Simulation summary

* LuScMn2Ru2Si4 (C222): HSE06 hybrid DFT density of states within about 0.4 eV of the Fermi level 0.293 states/eV per atom, spin polarisation near the Fermi level 5.18 %, largest spin moment on one atom 3.589 μB, energy of mixing from ScMnRuSi2 and LuMnRuSi2 in the I-4m2 structure 1.887 meV/atom
* triclinic NiPd7Cu2Ag2 (P1): EAM (force field) volume 14.4 Å³ per atom
* Ca2AgGaN (P21/m), (001) surface, 22.1 Å film: HSE06 hybrid DFT (remark: doubtful: it includes the strain energy of another functional's geometry) surface energy 0.54 J/m²
* monoclinic Sc8PdCu2 (C2/m), neutral copper-on-scandium antisite defect (CuSc) (site 1 of 4), 33-atom host supercell, chemical potentials taken from the elemental phases: DFT (PBEsol) formation energy 0.25 eV
* tetragonal MgCe2Cu2 (100) (P4/mbm), 3.9-Å-thick slab: r²SCAN+SOC net magnetic moment 0.52 μB per atom
* monoclinic MgV2O6 (001) (C2/c), 8.1-Å-thick slab: HSE06 hybrid DFT calculated smallest direct gap 4.562 eV
* tetragonal CaCo2P2 (100) (I4/mmm), 7.6-Å-thick slab: DFT (PBEsol) density of states within about 0.2 eV of the Fermi level 0.523 states/eV per atom, largest spin moment on one atom 0.000 μB
* m-LaVO4, phosphorus incorporated on the vanadium sublattice (P(V)), with 25% phosphorus: HSE06 hybrid DFT calculated widest gap near the Fermi level 5.196 eV, calculated gap between filled and empty levels 5.196 eV [measured: undoped LaVO4 (monoclinic monazite, P21/c): band gap 3.5 eV (powder)]
* monoclinic CaH4O2BrCl (Cm): MACE-MPA-0 (machine-learned potential) formation energy -1.62 eV per atom
* Hf3TaMn2Au18 (I4mm): DFT (PBEsol) volume 17.4 Å³ per atom
* orthorhombic Ti2NbCo6Al3 (Pmm2): GAM density of states within about 0.4 eV of the Fermi level 0.823 states/eV per atom
* Sn2S3Se (Cm), sheet, 2 layers: MACE-MPA-0+D3(BJ) (machine-learned potential) cleavage energy 0.37 J/m²
* tetragonal Ba3PbCa4Te8 (I4/mmm): WC (remark: doubtful: it includes the strain energy of another functional's geometry) formation energy -1.56 eV per atom
* tetragonal Sc4FeGa3 (110) (P4/mmm), 9.1-Å-thick slab: HSE06 hybrid DFT (remark: doubtful: it includes the strain energy of another functional's geometry) surface energy 1.01 J/m²
* SnGe2C4Si (I-4): TASK median energy of the optical transitions 7.375 eV
* tetragonal IrPdZnSn (100) (I-4m2), 10.3-Å-thick slab: SevenNet-0 (machine-learned potential) surface energy 0.87 J/m²